DFT results

r²SCAN+SOC run on orthorhombic Y3Au2Zn3 (010) surface (space group Cmcm, orthorhombic), t_film = 10.3 Å finished: work function = 3.13 eV
PET-OMAD-S (machine-learned potential) run on tetragonal KTlCl4 (space group I4_1/a, tetragonal) finished: volume = 30.2 Å³/atom; vs experimental value: volume 30.33 Å³/atom (diffraction)
DFT-LDA run on hexagonal Ti3Se4 (space group P6_3/m, hexagonal), nitrogen replacing selenium (N_{Se}) (6-fold site), 1 out of 16 (remark: doubtful: it includes the strain energy of another functional's geometry) finished: substitution energy = 0.28 eV
MS-B86bl run on orthorhombic SrSnS2 (110) surface (space group Pmn2_1, orthorhombic), t_film = 11.7 Å finished: theoretical smallest direct gap = 0.642 eV